First-principles data

crystal; symmetry; system; method; remark; result; experiment
Cu2InSn; P4/mmm; on the lattice of Ag2InSn; GGA-PBEsol; -; "mean nearest-neighbour distance 3.045 Å; ⟨d_NN⟩ (Cu site, 12-fold coordination) 3.061 Å"; -
ordered Zn0.5Cd0.5Rh2O4; F-43m; -; HSE06@PBE; -; calculated bandgap energy 2.39 eV; -
hcp indium; -; -; GGA-PBEsol; doubtful: the k-mesh, or the interpolation on it, may be too coarse; "density of states N(E) averaged over approximately E_F ± 0.2 eV 0.475 states/eV per atom; average band velocity magnitude at E_F 12.80 10⁵ m/s"; -
Co2IrPd2Si5; P4mm; -; PET-OMat-S (machine-learned potential); -; cell volume per atom 12.7 Å^3/atom; -
ordered In0.5Ga0.5Sb; P3m1; ε = -3% along [11-20], all other strain components zero; revPBE+D3(BJ); -; calculated bandgap energy 0.00 eV; unstrained In0.5Ga0.5Sb (alloy, F-43m): band gap 0.34 eV
ordered Ta0.5Nb0.5O2; Cmmm; -; GGA-PBEsol; -; "a-axis lattice constant 6.975 Å; unit-cell parameter b 6.980 Å; c-axis length 2.876 Å; ρ_calc 8.014 g/cm³; mean nearest-neighbour distance 2.013 Å"; -
ordered GaP0.5As0.5; Pmn21; -1% biaxial strain parallel to (001); mBJ; doubtful: the k-points may have missed a band edge, or a crossing of bands; conduction-band effective mass 0.22 m_e; -
Ge6Ir6Nb; P6/mmm; -; MACE-MPA-0 (machine-learned potential); -; enthalpy of formation -0.11 eV per atom; -
wurtzite boron arsenide; P63mc; +1% biaxial strain parallel to (0001); CHGNet 0.3.0 (machine-learned potential); -; cell volume per atom 14.3 Å^3/atom; unstrained BAs (F-43m): volume 13.63 Å³/atom (diffraction)
ordered InGa0.5Al0.5O3; R3; under 8 GPa; GGA-PBEsol; -; "a-axis lattice constant 5.121 Å; c-axis length 13.82 Å; ρ_calc 6.703 g/cm³; mean nearest-neighbour distance 1.938 Å; shortest In–X distance (X in the first shell) 2.077 Å; maximum first-shell In–neighbour separation r_max 2.268 Å"; -
CoCuNi2; P2/m; -1.2% biaxial strain parallel to (010); MACE-MPA-0 (machine-learned potential); -; "strain energy 3.661 meV atom⁻¹; average in-plane stress (σ_xx + σ_yy)/2 (tensile > 0) -4.434 GPa"; -
palladium; Fm-3m; -; GGA-PBE; -; cell volume per atom 15.3 Å^3/atom; volume 14.75 Å³/atom (diffraction)
Ni3Fe; I4/mmm; -; GGA-PBE; -; enthalpy of formation -0.08 eV per atom; -
C5Hf3Nb2; R-3m; under 2.5 GPa; r²SCAN; -; cell volume per atom 11.8 Å^3/atom; -
wurtzite InP; P63mc; -; MACE-MPA-0 (machine-learned potential); -; cell volume per atom 26.7 Å^3/atom; InP (F-43m): volume 25.41 Å³/atom (diffraction)
4H-silicon carbide; -; under 2 GPa; RPBE; -; calculated min. direct gap 3.398 eV; SiC (3C, F-43m) at ambient pressure: smallest direct gap 6.0 eV (298 K)